Within GFN1-xTB (tight binding), B2NP [R3m] (remark: without LO-TO splitting) is found to have a highest optical phonon frequency at Γ of 953 cm^-1.
Within PET-OMAD-S (machine-learned potential), AlBAs2 [C2/m] (remark: doubtful: it includes the strain energy of another functional's geometry) is found to have a heat of formation of 0.03 eV per atom.
Within PBE, intermetallic TiNiAl2 [Fm-3m] is found to have a mean atomic volume of 14.2 A^3/atom.
Within MACE-MPA-0 (machine-learned potential), CrLiAsBr [P3m1] (remark: without LO-TO splitting) is found to have a highest optical phonon frequency at Γ of 265 cm^-1.
Within LDA, HfGeTiO6 [P3m1] is found to have a mean atomic volume of 9.4 A^3/atom.
Within PBE+D3(BJ), tantalum tungsten molybdenum sulfide (Ta2WMoS8) [Pmm2] is found to have a heat of formation of -1.06 eV per atom.
An atomically thin sheet of Re2WS3Se3 was studied in r2SCAN (remark: doubtful), where its ionization energy equals 4.68 eV.
barium manganese arsenide (BaMn2As2) [I4/mmm] (ε_biax = +1% in the (110) plane) was studied in PBEsol, where its near-Fermi-level density of states (DOS, window half-width ≈ 0.2 eV) equals 0.201 states/eV per atom, its highest spin magnetic moment among all atomic sites equals 3.114 Bohr magnetons, its ΔE vs. the undeformed cell equals 1.377 meV atom⁻¹ and its avg. in-plane stress (+ = tension) equals 1.063 GPa. In the lab, unstrained BaMn2As2 (tetragonal ThCr2Si2-type, I4/mmm) shows an ordered moment of 3.88 μB (for Mn, 10 K, neutron powder diffraction).
magnesium zinc tin oxide (MgZnSn2O6) [R3] was studied in PBEsol, where its lowest q = 0 optical phonon frequency ν_opt (minus sign if imaginary) equals 124.3 cm^-1.
tungsten sulfide (WS3) [P4/nmm] was studied in PBEsol (remark: without LO-TO splitting), where its highest optical phonon frequency at Γ equals 535 cm^-1.
Within PET-OMAD-S (machine-learned potential), thortveitite-type In2Si2O7 is found to have a mean atomic volume of 12.0 A^3/atom. In experiments on it, the volume is 11.89 Å³/atom (300 K, diffraction).
Within PBE+D3(BJ), As2OTe2 [P4/nmm] (P = 6 GPa) is found to have a cell parameter a of 3.802 Å, a lattice parameter c of 13.95 Å, a mass density of 6.934 g/cm3, an average nearest-neighbor distance ⟨dNN⟩ of 2.450 Å, a minimum distance from O to its nearest neighbors of 2.189 Å and a maximum first-shell O–neighbour separation r_max of 2.189 Å.